compound; space group; experimental value; method; result
MoOF3; Cmcm, #63; -; HSE06+D3; "calculated direct gap E_g^dir 0.90 eV; calculated electronic band gap E_g with SOC included 0.87 eV; crystal density 4.28 g/cm3; energy relative to competing phases 3 meV atom⁻¹"
Hg3VO2F6; R-3m, #166; -; HSE; "calculated direct gap E_g^dir 2.52 eV; calculated electronic band gap E_g with SOC included 2.51 eV"
cubic AlAs; -; smallest direct gap = 3.02 eV, band gap = 2.16 eV; HSE; "calculated direct gap E_g^dir 2.88 eV; calculated electronic band gap E_g with SOC included 1.99 eV"
β-MgMoO4; C2/m, #12; optical gap = 4.97 eV (the energy at which the edge's Urbach tails converge, from 100 to 500 K, by optical absorption, on a single crystal); HSE; calculated direct gap E_g^dir 5.22 eV